CHGNet 0.3.0 (machine-learned potential) run on rhombohedral cadmium gadolinium oxide (CdGd3O) (space group R-3m), -1% [0001] uniaxial strain finished: volume = 23.8 Å³ per atom
DFT-r2SCAN run on P2O2Te (space group I4/mmm) finished: density of states within about 0.2 eV of the Fermi level = 0.227 states/eV per atom
r²SCAN+D3(BJ) run on SnO2 (space group R-3m) finished: volume = 13.0 Å³ per atom; vs experimental value: SnO2 (P42/mnm): volume = 11.92 Å³/atom (diffraction)
DFT-r2SCAN run on rhombohedral hafnium nitride (Hf4N3) (space group R-3m), under biaxial strain of +3% in the (0001) plane, other dimensions fixed finished: mean distance to the nearest neighbour = 2.285 Å, shortest distance from N to its first shell of neighbours = 2.257 Å, longest distance from N to its first shell of neighbours = 2.330 Å